{"formula": "monoclinic La₂Mg₂O₁₂SbSr₂Ta", "sg": "P2₁", "case": "ion: Mn4+", "xc": "a hybrid's calculation of manganese's light (HSE06 ΔSCF on r2SCAN+U's structure, scaled to measurement)", "photon energy of the ²E_g → ⁴A_2g line of tetravalent manganese [eV]": 1.78}